Calculated properties

| crystal | space group | case | functional | remark | result | experimental value |
|---|---|---|---|---|---|---|
| KAlTi2O6 | Amm2, orthorhombic | lattice parameters set to KAlZr2O6 values | DFT-r2SCAN | doubtful | hole mass (harmonic mean over directions) 1.992 m_e | - |
| YHfC2 | R-3m, rhombohedral | lattice parameters set to YNbC2 values | r2SCAN+SOC | - | theoretical band gap 0.0 eV | - |
| ordered Cd0.5Hg0.5Se | P-4m2, tetragonal | -4.5% isotropic strain within the (001) plane | DFT-PBE | - | volume 29 Å³ per atom | - |
| Ba3Al3SiGe2 | R32, rhombohedral | +3% isotropic strain within the (0001) plane | SCAN | - | density of states within about 0.2 eV of the Fermi level 0.517 states/eV per atom | - |
| PbBF4I | F-43m, cubic | - | LAK | - | volume 17 Å³ per atom | - |
| NaCaAsO4 | Pnma, orthorhombic | - | DFT-PBE | - | theoretical band gap 3.7 eV | - |
| β-FeB | Pnma | +2.4% biaxial strain in the (100) plane | DFT-PBE | - | theoretical band gap 0.0 eV | unstrained FeB (Pnma): band gap = 0 eV (a metal, no gap) |
| ordered ThNBr0.5Cl0.5 | P21/m, monoclinic | -3% isotropic strain within the (001) plane | MACE-MPA-0 (machine-learned potential) | - | volume 20 Å³ per atom | - |
| CoFe | P-6m2, hexagonal | - | EAM (force field) | - | volume 11 Å³ per atom | CoFe (Pm-3m): volume = 11.66 Å³/atom (diffraction) |
| w-AlN | - | +1.5% isotropic strain within the (0001) plane | GW (G₀W₀@PBE) | - | theoretical smallest direct gap 5.684 eV | unstrained AlN (wurtzite, P63mc): band gap = 6.2 eV (300 K, direct) |
| PtNi3 | C2/m, monoclinic | uniaxial [010] strain of -1% | DFT-PBE | - | lattice constant a 8.580 Å; lattice constant b 2.621 Å; lattice constant c 8.873 Å; density 12.61 g/cm³; mean distance to the nearest neighbour 2.488 Å; shortest distance from Ni to its first shell of neighbours 2.442 Å | - |
| ordered InP0.5As0.5 | P-4m2, tetragonal | -0.8% isotropic strain within the (110) plane | GFN1-xTB (tight binding) | without LO-TO splitting | top optical phonon 332 cm⁻¹ | - |
| ordered MoS0.5Se1.5 | P-3m1, trigonal | - | GLLB-SC | - | theoretical smallest direct gap 1.629 eV | - |
| LiPt2CuO6 | R32, rhombohedral | - | AM05 | - | net moment 0.0 μB per atom | - |
| ordered SnS1.5Se0.5 | - | ultrathin sheet, biaxial strain ε∥ = +3% | HSE06@PBE | - | theoretical smallest direct gap 2.038 eV | - |
| TiTa3Co8 | P-4m2, tetragonal | -3% isotropic strain within the (001) plane | DFT-PBEsol | - | net moment 0.2 μB per atom | - |